First-principles data

CaAs2O6 (P-31m)
functional: PBE+D3
volume: 12.1 Å³/atom

RhNiAs (P4/nmm)
functional: DFT-PBEsol
volume: 12.9 Å³/atom
lab value: volume 13.05 Å³/atom (diffraction)

MgZnSnGeO6 (R3)
functional: rigid-ion Morse (force field)
volume: 10.6 Å³/atom

GdGa$_3$O$_6$ (R3)
functional: MACE-MPA-0+D3(BJ) (machine-learned potential)
volume: 10.9 Å³/atom

BeCdSn2P4 (I-4)
functional: r²SCAN+D3(BJ)
volume: 22.2 Å³/atom

CdP2 (I4122)
functional: DFT-PBEsol
volume: 21.6 Å³/atom
lab value: CdP2 (Pna21): volume 23.07 Å³/atom (diffraction)

TiPdSi$_2$ (Pmn2$_1$)
functional: PW91
volume: 14.8 Å³/atom

delafossite InCuO$_2$ (R$\bar{3}$m)
functional: MACE-MPA-0 (machine-learned potential)
volume: 14.4 Å³/atom
lab value: volume 13.60 Å³/atom (diffraction)

rock-salt PbSe (Fm-3m)
functional: DFT-r2SCAN
volume: 29.5 Å³/atom
lab value: volume 28.45 Å³/atom (120 K, diffraction)

GaAl$_2$P$_2$As (Imm2)
functional: PET-MAD-S 1.6 (machine-learned potential)
volume: 21.2 Å³/atom

Sn2Si4C5Ge (Cm)
functional: DFT-PBEsol
volume: 13.4 Å³/atom

Sc$_2$InN$_3$ (C2/m)
functional: DFT-PBE
volume: 12.0 Å³/atom

TiVCo2Si2 (Pmn21)
functional: PET-MAD-S 1.6 (machine-learned potential)
volume: 12.2 Å³/atom

Sb$_3$Ga$_3$P$_2$As$_4$ (Cm)
functional: DFT-PBEsol
volume: 23.4 Å³/atom

Ir$_2$PdNiSi$_2$Ge$_2$ (Pm)
functional: DFT (LDA)
volume: 14.2 Å³/atom

Sc$_3$InN$_4$ (R$\bar{3}$m)
functional: DFT-PBE
volume: 11.9 Å³/atom

MgZnBiSbN$_4$ (I$\bar{4}$m2)
functional: PBE+D3(BJ)
volume: 12.4 Å³/atom

MgZn$_3$Te$_4$ (P$\bar{4}$3m)
functional: SevenNet-l3i5 (machine-learned potential)
volume: 30.8 Å³/atom

TaNbTe$_8$ (P422)
functional: DFT-PBE
volume: 30.4 Å³/atom

HfO2 (Pca21)
functional: PET-MAD-S 1.6 (machine-learned potential)
volume: 11.1 Å³/atom
lab value: HfO2 (P21/c): volume 11.53 Å³/atom (diffraction)

BiSbSTe$_2$ (Cm)
functional: DFT-r2SCAN
volume: 33.0 Å³/atom

TiSeTe (P3m1)
functional: PBE+D3(BJ)
volume: 23.0 Å³/atom

InGa2Al3N6 (Cm)
functional: DFT-PBE
volume: 11.8 Å³/atom

Ga$_2$Al$_3$NP$_4$ (Cm)
functional: DFT-PBEsol
volume: 17.9 Å³/atom

AlVC2 (R3m)
functional: PET-MAD-S 1.6+D3(BJ) (machine-learned potential)
volume: 11.6 Å³/atom

KSnAs (P6$_3$mc)
functional: PET-MAD-S 1.6 (machine-learned potential)
volume: 31.4 Å³/atom
lab value: volume 31.13 Å³/atom (diffraction)

In3PAsSb (Cm)
functional: DFT-r2SCAN
volume: 29.6 Å³/atom

alpha-diplatinum silicide
functional: PET-OMat-S (machine-learned potential)
volume: 15.7 Å³/atom
lab value: volume 15.49 Å³/atom (diffraction)

GaN (R-3m)
functional: DFT-PBEsol
volume: 11.9 Å³/atom
lab value: GaN (P63mc): volume 11.52 Å³/atom (diffraction)

CsK3 (P4/mmm)
functional: DFT-PBEsol
volume: 78.4 Å³/atom

Ti (Fm-3m)
functional: SevenNet-l3i5 (machine-learned potential)
volume: 17.3 Å³/atom
lab value: Ti (P63/mmc): volume 17.66 Å³/atom (diffraction)

W$_2$Ga$_5$ (P4/mbm)
functional: PET-MAD-S 1.6 (machine-learned potential)
volume: 15.9 Å³/atom